| Compound | Space group | Case | Theory | Remark | Atomic volume [A^3/atom] | measured |
|---|---|---|---|---|---|---|
| ScAuPb₅ | P4/mmm | - | HSE | - | 28.2 | - |
| Ni7Si | P-6m2 | - | HISS | doubtful: the cell isn't fully relaxed | 11.5 | - |
| Al₅InNP₃As₂ | Pm | - | PBEsol+D3(BJ) | - | 19.8 | - |
| BaCdPt | P4/nmm | +1.2% biaxial strain in the (001) plane | PET-OMAD-S (machine-learned potential) | - | 26.5 | - |
| RbGeCl3 | Amm2 | - | PET-MAD-S 1.6 (machine-learned potential) | - | 29.3 | RbGeCl3 (P21/m): volume 30.86 Å³/atom (diffraction) |
| ordered BaCaZn₀.₅Cd₀.₅ | Amm2 | - | PET-OMat-S (machine-learned potential) | - | 40.8 | - |
| ordered Hf₀.₇₅Ti₀.₂₅Fe₂ | R3m | biaxial ε∥ = +0.75%, (101̄0) plane | PET-OMat-S (machine-learned potential) | - | 13.8 | - |
| TiPt2S2Se4 | P3m1 | - | vdW-DF2 | - | 24.0 | - |
| SO₂ | P4₂/mnm | - | rev-vdW-DF2 | - | 10.4 | SO2 (Aea2): volume 18.45 Å³/atom (143 K, diffraction) |
| BeZnSnGeP4 | Aem2 | - | PET-MAD-S 1.6 (machine-learned potential) | - | 20.1 | - |
| Si | Ia3̄ | -3% axial strain in the [110] direction | PET-OMAD-S (machine-learned potential) | - | 17.7 | unstrained Si (Ia-3): volume 18.26 Å³/atom (diffraction) |
| Pb₃Ti₂O₅F₄ | I4/mmm | at a pressure of 8 GPa | r²SCAN | - | 12.1 | - |
| KBe₄As₃ | P4/mmm | - | DFT-LDA | - | 16.4 | - |
| Ca₂MnMoO₆ | I4/m | - | GGA-PBEsol | doubtful | 10.9 | - |
| BeHgGe2P4 | Fmm2 | - | PET-MAD-S 1.6 (machine-learned potential) | - | 19.8 | - |
| HfMo₂Si₃C₆ | P3m1 | - | GGA-PBEsol | - | 11.9 | - |
| C₂₆H₁₂Se₈ | P1̄ | - | rVV10 | - | 13.6 | - |
| Br | C2/m | - | PET-OMat-S+D3(BJ) (machine-learned potential) | - | 33.1 | Br (Cmce): volume 32.25 Å³/atom (80 K, diffraction) |
| Fe₂Pd₉Bi | P4/mmm | - | r²SCAN | - | 15.4 | - |
| β-HgS | F-43m | +1.2% uniaxial strain along [110] | r²SCAN | - | 26.2 | unstrained HgS (F-43m): volume 25.05 Å³/atom (diffraction) |
| LaAu | P6₃/mmc | - | HSE | - | 30.7 | - |
| Ti₄CO₂N | P4/mmm | - | r²SCAN | - | 9.8 | - |
| MnIr₂Sn | Fm3̄m | - | MACE-MPA-0 (machine-learned potential) | - | 15.7 | - |
| BaSn₂O₃ | C2/c | at a pressure of 2 GPa | PET-OMAD-S (machine-learned potential) | - | 19.5 | - |
| TiAl2 | Cmmm | +2.25% biaxial strain in the (100) plane | r²SCAN | - | 16.2 | unstrained TiAl2 (Cmmm): volume 16.09 Å³/atom (diffraction) |
| RuCo₂PtRh₂Al₆ | Pmm2 | - | r²SCAN+rVV10 | - | 12.7 | - |
| K₂BaSnI₆ | R3 | at a pressure of 4 GPa | GGA-PBEsol | - | 36.8 | - |
| B7N4P3 | I-4m2 | +3% uniaxial strain along [100] | GFN1-xTB (tight binding) | - | 8.4 | - |
| ZrV₂N | P4/nmm | - | HSE | - | 12.8 | - |
| Se₃S | C2 | C2-ordered, unlike-pair fraction 50% | HSE06+D3 | - | 31.2 | - |
| MgBi₂O₄ | C2/m | at a pressure of 4.5 GPa | r²SCAN0+SOC | - | 13.4 | - |
| Pb₇S₅Se₂ | R3̄m | at a pressure of 4 GPa | MACE-MPA-0 (machine-learned potential) | - | 26.2 | - |